Calculated properties

TiTa3 in Fm-3m by DFT-r2SCAN → largest atomic moment 0.74 μB, magnetisation 0.19 T, size of the spin polarisation at Fermi level 3 %, lead of parallel spins over the best other order 30 meV per magnetic atom
copper titanium oxide CuTiO<sub>3</sub> in C2/m by r2SCAN+U → largest atomic moment 0.68 μB, magnetisation 0.00 T, lead of parallel spins over the best other order -4 meV per magnetic atom
Cu<sub>5</sub>(AsO<sub>4</sub>)<sub>3</sub> in C2/c by r2SCAN+U → largest atomic moment 0.74 μB, magnetisation 0.00 T, lead of parallel spins over the best other order -27 meV per magnetic atom
lead iron tantalum oxide Pb<sub>2</sub>FeTaO<sub>6</sub> in R3 by r2SCAN+U → largest atomic moment 3.98 μB, magnetisation 0.00 T, lead of parallel spins over the best other order -19 meV per magnetic atom [measured: Pb2FeTaO6 (alloy, R3m): ordered moment = 3.08 μB (for Fe, 10 K, neutron powder diffraction)]
Mg4NiO5 in I4/mmm by r2SCAN+U → largest atomic moment 1.66 μB, magnetisation 0.00 T, lead of parallel spins over the best other order -84 meV per magnetic atom
tantalum manganese silicide Ta<sub>2</sub>Mn<sub>3</sub>Si in P6<sub>3</sub>/mmc by DFT-r2SCAN → largest atomic moment 2.00 μB, magnetisation 0.00 T, size of the spin polarisation at Fermi level 0.00 %, lead of parallel spins over the best other order -20 meV per magnetic atom
iron nickel boride Fe<sub>3</sub>Ni<sub>3</sub>B<sub>2</sub> in P2<sub>1</sub> by DFT-r2SCAN → largest atomic moment 2.59 μB, magnetisation 1.26 T, size of the spin polarisation at Fermi level 38 %, lead of parallel spins over the best other order 44 meV per magnetic atom
Ti<sub>5</sub>Pb<sub>3</sub> intermetallic in Cmcm by DFT-r2SCAN → largest atomic moment 0.76 μB, magnetisation 0.00 T, size of the spin polarisation at Fermi level 0.00 %, lead of parallel spins over the best other order -28 meV per magnetic atom
Sr<sub>3</sub>Mg<sub>3</sub>Mn<sub>2</sub>Pt<sub>4</sub>O<sub>18</sub> in C2/m by DFT-r2SCAN (remark: the magnetic order is undecided) → largest atomic moment 2.63 μB, magnetisation 0.17 T, lead of parallel spins over the best other order -1 meV per magnetic atom
CoFe<sub>3</sub>(PO<sub>4</sub>)<sub>4</sub> in Pm by r2SCAN+U → largest atomic moment 3.98 μB, magnetisation 0.04 T, lead of parallel spins over the best other order -51 meV per magnetic atom
Co2Mn7N9 in C2/m by DFT-r2SCAN → largest atomic moment 3.23 μB, magnetisation 0.00 T, size of the spin polarisation at Fermi level 0.00 %, lead of parallel spins over the best other order -90 meV per magnetic atom
cadmium nickel manganese oxide CdNiMn<sub>2</sub>O<sub>6</sub> in R3 by r2SCANh → largest atomic moment 2.59 μB, magnetisation 0.00 T, lead of parallel spins over the best other order -39 meV per magnetic atom